DFT results

Compound & Space group & System & experimental value & Method & Remark & Result \\
\hline
ScBiS3 & R3c & +1% biaxial strain in the (0001) plane & - & HSE06 & - & out-of-plane strain ε$_{⊥}$ for the (0001) orientation -0.903 % \\
CuGe$_{2}$ & No. 12 & - & - & HSE06 & - & calculated band-gap energy 0.0 eV \\
SnPbGe2 & Cc & - & - & SevenNet-0 (machine-learned potential) & - & Hill shear modulus 9.64 GPa; E$_{Hill}$ 26.88 GPa; Γ-point frequency of the computational cell's topmost phonon branch 192.4 cm⁻¹; ΔE vs. Pmc21 order 8.235 meV atom⁻¹; Poisson's ratio from the Hill-averaged bulk and shear moduli 0.394; isotropic aggregate V$_{P}$ 3.001 km/s \\
Sn$_{3}$Ge$_{6}$Si$_{5}$ & No. 160 & - & - & PET-MAD-S 1.6 (machine-learned potential) & - & lowest zone-center optical phonon frequency (negative if imaginary) 31.69 cm⁻¹ \\
CrOs$_{3}$ & No. 59 & - & - & HISS & - & elastic Debye temperature θ$_{D}$ 483.6 K \\
MgPd$_{6}$Ga & No. 123 & - & - & AM05 & - & density of electronic states g(E) within roughly 0.2 eV on either side of the Fermi level 0.966 states/eV per atom \\
WRu2Pt & Amm2 & -2% biaxial strain in the (001) plane & - & r²SCAN & - & unit cell dimension a 3.765 Å; lattice constant b 7.631 Å; cell parameter along the c axis 7.964 Å; density ρ 16.87 g/cm^3; nearest-neighbor distance averaged over all atoms 2.626 Å; shortest W–X distance (X in the first shell) 2.575 Å \\
Ru$_{6}$CoNi$_{3}$ & No. 99 & (001) in-plane biaxial strain of -2.4% & - & PET-OMat-S (machine-learned potential) & - & E(ε) − E(0) 16.49 meV atom⁻¹; average in-plane stress (tensile positive) -9.385 GPa \\
Mn2CoPt2Ni & P4mm & - & - & MACE-MPA-0 (machine-learned potential) & not the ground state & V/N 14 A^3/atom \\
NbAl$_{3}$ & No. 221 & - & NbAl3 (I4/mmm): formation enthalpy = -28.4 kcal/mol (298 K) & r²SCAN & - & formation energy -0.3 eV atom⁻¹ \\
Ti$_{3}$MoCo$_{2}$Si$_{2}$Ge & No. 44 & - & - & PBEsol & - & density of electronic states g(E) within roughly 0.4 eV on either side of the Fermi level 0.575 states/eV per atom; ΔE vs. Pm order 1.664 meV atom⁻¹ \\
Be2CuScTe4 & I-42m & on the lattice of Be2CuGaTe4 & - & r²SCAN & - & hole effective mass m$_{h}$* harmonically averaged over directions 0.776 m_0; Hill shear modulus 15.15 GPa; E$_{Hill}$ 42.42 GPa; elastic tensor component C$_{11}$ 87.12 GPa; elastic tensor component C$_{12}$ 54.70 GPa \\
C$_{18}$H$_{10}$Cl$_{2}$N$_{2}$O$_{4}$ & No. 14 & at 4.5 GPa & C18H10Cl2N2O4 (P21/c) at ambient pressure: volume = 10.73 Å³/atom (300 K, diffraction) & r2SCAN+D3(BJ) & - & V/N 9 A^3/atom \\
C$_{3}$H$_{3}$FN$_{2}$O$_{3}$ & No. 11 & - & - & r2SCAN+D3(BJ) & - & average F-site bond length (first coordination sphere) 1.306 Å \\
SnSi4C & P3m1 & - & - & v2-sregTM & - & density of electronic states g(E) within roughly 0.4 eV on either side of the Fermi level 0.212 states/eV per atom \\
Ag$_{2}$Sc$_{2}$Te$_{3}$Se & No. 7 & - & - & PBEsol & - & V/N 31 A^3/atom \\